DFT results

According to PBEsol, InNaSTe (Cc) has a shear modulus (VRH average) of 6.41 GPa, a modulus of elasticity (Hill average) of 17.56 GPa, a Poisson's ratio (Voigt–Reuss–Hill average) of 0.371, an aggregate compressional wave velocity VP of 2.804 km/s and an isotropic aggregate VS of 1.272 km/s.

At the PBEsol level, GeHfO8Sn2 (Pmmm) shows a bulk modulus K of 203 GPa.

According to r2SCAN, InN4Sc2Y (Pmm2) has a lattice constant a of 3.291 Å, a lattice parameter b of 4.661 Å, a c lattice constant of 6.570 Å, a mass density of 5.762 g/cm3, a mean nearest-neighbour (NN) spacing of 2.279 Å and a smallest first-neighbour distance of scandium of 2.248 Å.

At the PET-MAD-S 1.6 (machine-learned potential) level, CsScS2 (P63/mmc) shows a softest optical mode frequency at q = 0 (negative if unstable) of 46.35 cm^-1.

According to r2SCAN, RbLiMoO4 (I-4) (remark: without LO-TO splitting) has a highest-frequency Γ mode without LO–TO splitting of 931 cm^-1.

According to r2SCAN+D3(BJ)-ATM, Pd2Zr (I4/mmm) (at the lattice parameters of TiPd2) (remark: doubtful) has a mean Fermi velocity ⟨vF⟩ of 4.192 10⁵ m/s.

According to rVV10, CrGeTe3 (R-3) has an average volume per atom of 29.0 Å3/atom. In experiments on CrGeTe3 (R-3), the volume is 27.36 Å³/atom (270 K, diffraction).

At the PBEsol level, F6HgMgNa2 (R3) shows a shear modulus (VRH average) of 20.68 GPa, a modulus of elasticity (Hill average) of 55.67 GPa, a second-order elastic constant C11 of 95.85 GPa, a second-order elastic constant C12 of 53.40 GPa and a second-order elastic constant C13 of 45.50 GPa.

According to r2SCAN+D3(BJ)-ATM, BrCs2I4OTa (I4mm) has an electron effective mass of 0.91 mₑ.

According to r2SCAN, Ba2Ru2RhAuB4 (C222) has an average volume per atom of 17.9 Å3/atom.

According to r2SCAN, AuBiRb2 (Cmcm) has a calculated band gap Eg of 1.16 eV.

According to PBEsol, Mg2PdPt (P4/mmm) (remark: without LO-TO splitting) has a highest-frequency Γ mode without LO–TO splitting of 321 cm^-1.

At the HSE06 level, CCo2RuSc (P4/mmm) (biaxially strained by +2% in the (001) plane, cell otherwise fixed) shows a magnetic moment of 0.53 μ_B/atom.

According to SCAN+rVV10, gamma-GaSe (shear strain of +4.5% between the [11-20] and [1-100] directions) has a total energy per atom referenced to zero strain of 6.081 meV/atom and a shear stress of 1.681 GPa.

According to MS2, InNb6Ti (Pm-3) has a calculated band gap Eg of 0.00 eV.

According to PBEsol, GaMoNi (Imma) has a formation energy of -0.27 eV per atom.

At the HSE06 level, SrZrNi2 (P4/mmm) shows a softest optical mode frequency at q = 0 (negative if unstable) of 56.09 cm^-1.

At the r2SCAN level, AuGe2LaPd (I-4m2) shows a mass density of 9.685 g/cm3, a mean nearest-neighbour (NN) spacing of 2.701 Å, a lattice constant a of 4.420 Å, a c lattice constant of 10.31 Å and an average nearest-neighbor distance at the 4-coordinate Pd site of 2.581 Å.

At the PBEsol level, RbCdP (P63/mmc) (on the lattice of KCdP) shows a calculated minimum direct band gap of 0.466 eV.

According to LDA, Al3As2InNP (Amm2) has an electronic density of states near the Fermi level (within about 0.4 eV) of 0.168 states/eV per atom.

According to r2SCAN, Ge5SSe2Te2 (R3m) (remark: doubtful: it relaxed to a cell whose proportions differ from the given one's by over 8%) has a calculated minimum direct band gap of 0.810 eV.

At the AM05 level, Mo2PtW (P42/mmc) shows an electronic density of states near the Fermi level (within about 0.2 eV) of 0.944 states/eV per atom.

At the HSE06 level, Hf3N4 (R-3m) shows a calculated minimum direct band gap of 2.585 eV. As measured, Hf3N4 (I-43d) has a band gap of 2.05 eV (soft X-ray absorption and emission spectroscopy).

At the GW (G0W0@PBE) level, Ba2BeN2 (I4/mmm) (-0.75% [100] uniaxial strain) shows a calculated minimum direct band gap of 1.662 eV.